DFT results

PBE run on layered LiNiO2 (R-3m) finished: lattice parameter a = 2.895 angstrom, unit-cell parameter c = 14.20 angstrom, theoretical density = 4.721 g/cc, mean nearest-neighbour distance = 2.012 angstrom [measured: a = 2.88, c = 14.2 Å (rhombohedral, hexagonal axes), density 4.8 g/cm³ (layered, theoretical (crystallographic) density)]
r2SCAN run on Hf3TiAl2C2 (P-3m1) finished: lattice parameter a = 3.215 angstrom, unit-cell parameter c = 28.36 angstrom, theoretical density = 8.650 g/cc, mean nearest-neighbour distance = 2.398 angstrom, minimum first-shell distance around Ti = 2.156 angstrom, largest Ti–ligand distance in the first coordination shell = 2.156 angstrom
PBEsol run on InTe (Fm-3m), under 4 GPa pressure finished: lattice parameter a = 6.019 angstrom, theoretical density = 7.385 g/cc, mean nearest-neighbour distance = 3.009 angstrom, minimum first-shell distance around In = 3.009 angstrom, largest In–ligand distance in the first coordination shell = 3.009 angstrom, relative volume change = -6.767 % [measured: InTe (Fm-3m) at ambient pressure: a = 6.16 Å (diffraction); InTe (I4/mcm) at ambient pressure: density 6.29 g/cm³ (298 K)]
rev-vdW-DF2 run on CuSn5O6 (P4mm), (001)-plane biaxial strain: -1.2% finished: lattice parameter a = 3.795 angstrom, unit-cell parameter c = 14.08 angstrom, theoretical density = 6.164 g/cc, mean nearest-neighbour distance = 2.158 angstrom, minimum first-shell distance around O = 1.937 angstrom, largest O–ligand distance in the first coordination shell = 2.249 angstrom
PBEsol run on Hf2Nb2VC5 (R3m) finished: lattice parameter a = 3.151 angstrom, unit-cell parameter c = 38.42 angstrom, theoretical density = 9.860 g/cc, mean nearest-neighbour distance = 2.206 angstrom
LDA run on BAl5N5P (P3m1), +1.6% [0001] uniaxial strain finished: lattice parameter a = 3.098 angstrom, unit-cell parameter c = 15.42 angstrom, theoretical density = 3.195 g/cc, mean nearest-neighbour distance = 1.843 angstrom, minimum first-shell distance around B = 1.588 angstrom, largest B–ligand distance in the first coordination shell = 1.588 angstrom
r2SCAN run on Li4GeCO6 (C2), under 8 GPa pressure (remark: doubtful) finished: lattice parameter a = 9.265 angstrom
PBEsol run on GeSiO4 (Cmmm) finished: lattice parameter a = 6.064 angstrom, lattice parameter b = 6.130 angstrom, unit-cell parameter c = 2.782 angstrom, theoretical density = 5.290 g/cc, mean nearest-neighbour distance = 1.808 angstrom, minimum first-shell distance around O = 1.797 angstrom
PBEsol run on BaPb (Cmcm), +0.8% biaxial strain in the (001) plane finished: lattice parameter a = 5.350 angstrom, lattice parameter b = 12.77 angstrom, unit-cell parameter c = 4.769 angstrom, theoretical density = 7.022 g/cc, mean nearest-neighbour distance = 3.379 angstrom, minimum first-shell distance around Pb = 3.104 angstrom [measured: BaPb (Cmcm): a = 5.29, b = 12.6, c = 4.78 Å (on the paper's own axes)]
PBE run on GaAl2BP4 (Pm), (001)-plane biaxial strain: +1% finished: lattice parameter a = 7.553 angstrom, lattice parameter b = 3.742 angstrom, unit-cell parameter c = 10.52 angstrom, theoretical density = 2.886 g/cc, mean nearest-neighbour distance = 2.207 angstrom, minimum first-shell distance around P = 2.004 angstrom
PBE+U run on AgCoAlF6 (P321) finished: lattice parameter a = 9.049 angstrom, unit-cell parameter c = 4.868 angstrom
r2SCAN run on GeSi11 (Pmm2) finished: lattice parameter a = 3.860 angstrom, lattice parameter b = 11.59 angstrom, unit-cell parameter c = 5.451 angstrom, theoretical density = 2.600 g/cc, mean nearest-neighbour distance = 2.357 angstrom
PBEsol run on Ga5As4Sb (Cm), +1.5% [010] uniaxial strain finished: lattice parameter a = 13.46 angstrom, lattice parameter b = 4.134 angstrom, unit-cell parameter c = 9.930 angstrom, theoretical density = 5.341 g/cc, mean nearest-neighbour distance = 2.468 angstrom, minimum first-shell distance around Sb = 2.598 angstrom
PBE+D3(BJ) run on PrBiTe2Cl2 (P4mm), +0.5% uniaxial strain along [110] finished: lattice parameter a = 4.473 angstrom, unit-cell parameter c = 8.231 angstrom, theoretical density = 6.817 g/cc, mean nearest-neighbour distance = 2.921 angstrom, minimum first-shell distance around Bi = 2.942 angstrom, largest Bi–ligand distance in the first coordination shell = 3.306 angstrom
r2SCAN run on Ba2PbSn3O9 (P4/mmm), at 5 GPa finished: lattice parameter a = 4.079 angstrom, unit-cell parameter c = 12.23 angstrom, theoretical density = 8.014 g/cc, mean nearest-neighbour distance = 2.203 angstrom, minimum first-shell distance around Ba = 2.884 angstrom, largest Ba–ligand distance in the first coordination shell = 2.897 angstrom
PBE+D3(BJ) run on In3Ga3S2Se4 (Cm), (001)-plane biaxial strain: -1.5% finished: lattice parameter a = 16.07 angstrom, lattice parameter b = 3.781 angstrom, unit-cell parameter c = 11.93 angstrom, theoretical density = 5.138 g/cc, mean nearest-neighbour distance = 2.500 angstrom, minimum first-shell distance around Se = 2.487 angstrom
PBE run on Cu2SiO4 (I41/amd) finished: lattice parameter a = 5.392 angstrom, unit-cell parameter c = 11.12 angstrom, theoretical density = 4.502 g/cc, mean nearest-neighbour distance = 1.737 angstrom, minimum first-shell distance around O = 1.653 angstrom, largest O–ligand distance in the first coordination shell = 1.653 angstrom
PBE run on AuHgPb8 (C222), (010)-plane biaxial strain: -1.5% finished: lattice parameter a = 7.136 angstrom, lattice parameter b = 12.59 angstrom, unit-cell parameter c = 6.859 angstrom, theoretical density = 11.08 g/cc, mean nearest-neighbour distance = 3.013 angstrom, minimum first-shell distance around Hg = 3.087 angstrom
PBE+U run on CuCoGeO4 (Imma) finished: lattice parameter a = 5.858 angstrom, lattice parameter b = 5.930 angstrom, unit-cell parameter c = 8.616 angstrom
PBEsol run on CdZnTiSe4 (I-4), (001)-plane biaxial strain: -1.5% finished: lattice parameter a = 5.484 angstrom, unit-cell parameter c = 11.58 angstrom, theoretical density = 5.165 g/cc, mean nearest-neighbour distance = 2.436 angstrom, minimum first-shell distance around Se = 2.395 angstrom, largest Se–ligand distance in the first coordination shell = 2.627 angstrom
PBEsol run on NiAl7 (C2/m), (001)-plane biaxial strain: -0.75% finished: lattice parameter a = 17.78 angstrom, lattice parameter b = 2.800 angstrom, unit-cell parameter c = 4.797 angstrom, theoretical density = 3.452 g/cc, mean nearest-neighbour distance = 2.658 angstrom, minimum first-shell distance around Ni = 2.567 angstrom
PBE run on Al2PAs (R3m), under 1 GPa pressure finished: lattice parameter a = 3.954 angstrom, unit-cell parameter c = 19.38 angstrom, theoretical density = 3.035 g/cc, mean nearest-neighbour distance = 2.399 angstrom, minimum first-shell distance around P = 2.376 angstrom, largest P–ligand distance in the first coordination shell = 2.403 angstrom
PBE+U run on AgMnCu2F7 (C2/m) finished: lattice parameter a = 11.13 angstrom, lattice parameter b = 7.285 angstrom, unit-cell parameter c = 3.936 angstrom, ∠(a, c) of the conventional cell = 100.9 °
LDA run on ScBiFe2O6 (R3), -1.5% biaxial strain in the (0001) plane finished: lattice parameter a = 5.154 angstrom, unit-cell parameter c = 13.65 angstrom, theoretical density = 7.324 g/cc, mean nearest-neighbour distance = 1.957 angstrom, minimum first-shell distance around Bi = 2.296 angstrom, largest Bi–ligand distance in the first coordination shell = 2.400 angstrom